DFT results

1. LaBiS₃ in P3m1: PBE mean electron mass 0.56 electron masses
2. Pb₂ZrSnO₆ in Cm: PBE mean electron mass 0.33 electron masses
3. Re₂MoO₉ in Cmmm: SevenNet-0 (machine-learned potential) shear modulus (Hill average) 97.03 GPa, Young's modulus (Hill average) 242.9 GPa
4. antifluorite Li2S in Fm-3m: PET-OMat-S (machine-learned potential) bulk modulus 41 GPa [experiment: bulk modulus = 41 GPa]
5. Ti₂NbVSi₄ in Pmm2: PBE volume 14.6 Å³ per atom
6. Pb₂BiNbO₆ in P4/mmm: SevenNet-0 (machine-learned potential) lowest optical phonon at the zone centre (negative if imaginary) -240.1 cm⁻¹
7. ScGe₂SbSe₅ in P3m1: PBE (remark: doubtful) mean electron mass 0.58 electron masses
8. HfV₂TiSi₈ in Cm: SevenNet-0 (machine-learned potential) (remark: doubtful: it relaxed to a cell whose proportions differ from the given one's by over 8%) lowest optical phonon at the zone centre (negative if imaginary) 97.21 cm⁻¹